With vdW-DF3-opt2, we obtain for rhombohedral Ge3As2Se6 (R-3m) a computed bandgap energy of 0.34 eV.
With G0W0 from r2SCAN, we obtain for CaWO4 (I41/a) (start: r²SCAN) a G0W0-corrected r2SCAN minimum direct band gap of 6.74 eV and a r2SCAN-based G0W0 direct–fundamental gap difference of 0.00 eV.
Calculations on tetragonal ZrPd2 (I4/mmm) with DFT (r2SCAN) yield an average energy of a set of vacancies of 1.63 eV.
With DFT (r2SCAN), we obtain for monoclinic BaBi2O4 (C2/m) a volume per atom of 21.5 Å³ per atom.
Calculations on triclinic Y3Zr(PO4)4 (P1) with hybrid DFT (HSE06) yield a computed bandgap energy of 2.64 eV.
With DFT (r2SCAN), we obtain for cubic MgCr2O4 (Fd-3m) a largest local moment of 2.41 μB, a volume magnetization μ_0M of 0.00 T and a ferromagnetic stabilization energy relative to the lowest competing magnetic order of -40 meV per magnetic atom. When it is measured, the ordered moment is 2.63 μB (for Cr, 4.2 K).
Calculations on the (101) facet of orthorhombic Ca3GaAs3 (Pnma) with DFT (r2SCAN) yield a specific surface energy of 0.67 J/m².
With r2SCAN+rVV10, we obtain for monoclinic ZrNi3As2 (C2/m) a volume per atom of 13.7 Å³ per atom.
Calculations on hexagonal TiMoN2 (P6_3/mmc) with DFT (r2SCAN) yield an enthalpy of formation of -1.12 eV atom⁻¹.
Calculations on LaMoO4 (C2/c) with r2SCAN+U yield a modulus of elasticity in shear of 55 GPa and an elastic modulus (E) of 144 GPa.
Calculations on O3-NaTiO2 with DFT (r2SCAN) yield an elongation of the equilibrium crystal shape of 1, a flatness of the equilibrium crystal shape of 1.09, a ⟨γ⟩_Wulff of 0.832 J/m², an E_f of a 5 nm nanoparticle of -2.624 eV atom⁻¹ and a Wulff shape sphericity Ψ of 0.84.
Calculations on rhombohedral Ac3N2 (R-3m) with r2SCAN+D4 yield an elongation of the equilibrium crystal shape of 1, a flatness of the equilibrium crystal shape of 1.08, an E_f of a 5 nm nanoparticle of -0.898 eV atom⁻¹ and a Wulff shape sphericity Ψ of 0.95.
With DFT (r2SCAN), we obtain for a dilute solid solution of germanium in monoclinic HfTa5C5 (C2/m) a germanium heat of solution of 3.60 eV, a Ge dissolution enthalpy under solute-saturated conditions of 3.72 eV and a volume change per Ge solute atom of 11.9 Å³.
With DFT (r2SCAN), we obtain for the (0001) facet of hexagonal Ti2Al3C4 (P6_3/mmc) (remark: on the Al side of (0001), next to Al and C) a r2SCAN activation energy for N2 dissociation from the gas phase of 1.51 eV and an energy of the N2 dissociation transition state with the r2SCAN functional of 1.507 eV.
With DFT (r2SCAN), we obtain for TiGe2 (Cmcm) a volume per atom of 16.1 Å³ per atom. In the lab, TiGe2 (Fddd) shows a volume of 15.97 Å³/atom (diffraction).
Calculations on a neutral Zn-site vacancy in tetragonal PtZnGa (P4_2/mmc) with DFT (r2SCAN) yield a net moment change per monovacancy (ΔM_vac) of 0.00 μB.
With DFT (r2SCAN), we obtain for delta-AuSn (P6_3/mmc) a ρ of 11.37 g/cc, an E_compound − E_competing phases of -33 meV per atom and a total DOS at the Fermi energy of 0.32 per eV per atom. In the lab, it shows a density of 11.833 g/cm³ (287.8 K, specific gravity of alloy at this composition).
Calculations on La3Sn (Pm-3m) with DFT (r2SCAN) yield a minimum site-exchange energy of two unlike atoms of 1.63 eV.
With DFT (r2SCAN), we obtain for monoclinic InNbO4 a volume per atom of 12.1 Å³ per atom. When it is measured, the volume is 11.96 Å³/atom (diffraction).
Calculations on Mn2SiO4 olivine with DFT (r2SCAN) yield a volume per atom of 11.5 Å³ per atom. In the lab, it shows a volume of 11.62 Å³/atom (diffraction).
With DFT (r2SCAN), we obtain for the (10-10) surface of Hf3Ti2Ge3 (P63/mcm) a work function Φ of 4.56 eV.
With r2SCAN+rVV10, we obtain for tetragonal La16MoPd15Sb32 (I-42m) an enthalpy of formation of -0.97 eV atom⁻¹.
With DFT (r2SCAN), we obtain for tetragonal Ti2TaGe2 (P4/mbm) a minimum site-exchange energy of two unlike atoms of 0.19 eV.
Calculations on the (100) facet of monoclinic Cu2HgSiTe2Se2 (C2) with r2SCAN+rVV10 yield a CBM depth below vacuum (semi-local functional) of 4.20 eV and an ionisation potential from a semi-local functional of 4.57 eV.
With optB88-vdW, we obtain for the (0001) surface of Bi2GaSe4 (R-3m) a specific surface energy of 0.19 J/m².
With r2SCAN+rVV10, we obtain for CaLa2PtO6 (P21/c) a ρ of 7.41 g/cc, an E_compound − E_competing phases of -39 meV per atom and a cohesive energy of the solid of 6.22 eV atom⁻¹.
With the study of doping limits (r2SCAN, against HSE06's band edges), we obtain for AgZnGaSe3 (Cm) an n-type Fermi-level limit below E_C of 0.20 eV and an E_F − E_V at the p-type doping limit of -0.11 eV.
With r2SCAN+U, we obtain for tetragonal CdV2O4 (I4_1/a) a volume per atom of 11.8 Å³ per atom. Experimentally, CdV2O4 (Fd-3m) has a volume of 11.74 Å³/atom (diffraction).
Calculations on TmP5 (P21/m) with r2SCAN+rVV10 (remark: 4f moments left out) yield a magnetic moment of 0.00 Bohr magnetons per atom.
Calculations on tetragonal Mg2Ag6Al (P4_2/mnm) with DFT (r2SCAN) yield an enthalpy of formation of -0.13 eV atom⁻¹.
Calculations on the (11-1) surface of Cu16Hg7RhSi8Te24S8 (Cm) with r2SCAN+rVV10 yield a specific surface energy of 0.50 J/m².
With r2SCAN+DMFT at 600 K with a fixed double counting, paramagnetic, we obtain for tetragonal Mn4Ni15Ga (P4/mmm) (double counting: fixed, kelvin: 600) a DMFT bandgap E_g in the PM phase of 0.0 eV, a maximum persistent local magnetic moment along one axis in the paramagnetic state (DMFT) of 3.33 μB and a max. local √⟨m_z²⟩ (DMFT) of 3.54 μB.